Simulation summary

diamond (carbon), +2% (001) biaxial strain, out-of-plane dimension fixed by HSE06@PBE → calculated smallest direct gap 6.452 eV [experiment: unstrained C (diamond, Fd-3m): smallest direct gap 7.35 eV]
cubic ordered ScSb₀.₂₅P₀.₇₅ in Pm-3m, #221 by GGA-PBEsol → bulk modulus 93 GPa
tetragonal AlB₂N₂P in I-4m2, #119, uniaxial strain ε = -2.4% along [100] by GGA-PBEsol (remark: without LO-TO splitting) → highest zone-center phonon 953 cm-1
cubic Na₄IF₃ in Pm-3m, #221 by GGA-PBEsol → formation energy -2.04 eV/atom
alpha-aluminum trihydride, pressurized to 20 GPa by GLLB-SC → calculated smallest direct gap 6.092 eV [experiment: AlH3 (R-3c) at ambient pressure: optical gap 3.72 eV (powder, UV-vis diffuse reflectance absorption edge)]
In in I4/mmm, -2.4% uniaxial strain along [100] by PBE+D3 (remark: doubtful: the k-mesh, or the interpolation on it, may be too coarse) → energy relative to the unstrained cell 0.804 meV/atom, uniaxial stress, positive in tension -0.631 GPa
L12 LiAl₃, in the unit cell of ScAl₃ by WC → density of states within about 0.2 eV of the Fermi level 0.333 states/eV per atom, mean Fermi velocity 11.53 10⁵ m/s
Li2O in Fm-3m, +0.75% shear strain between [001] and [110] by GGA-PBEsol → calculated band gap 4.88 eV [experiment: unstrained Li2O (Fm-3m): optical gap 6.6 eV (optical absorption)]
wurtzite InN in P63mc, at 1.5 GPa by HSE06 hybrid DFT → calculated band gap 0.77 eV [experiment: InN (P63mc) at ambient pressure: band gap 0.67 eV]
Ti2NbCN2 in P3m1 by GGA-PBEsol → density of states within about 0.2 eV of the Fermi level 0.362 states/eV per atom, shear modulus (Hill average) 195.1 GPa, Young's modulus (Hill average) 481.1 GPa, elastic constant C12 160.2 GPa, elastic constant C13 190.9 GPa, elastic constant C33 515.8 GPa
hexagonal VTaB₂ in P-6m2, #187 by GGA-PBEsol → resistivity times mean free path, ρλ (in the basal plane) 49.80 10⁻¹⁶ Ω m², resistivity times mean free path, ρλ (along c) 22.25 10⁻¹⁶ Ω m²
tetragonal Al₂BAs₃ in I-4m2, #119 by HSE06@PBE → calculated smallest direct gap 1.572 eV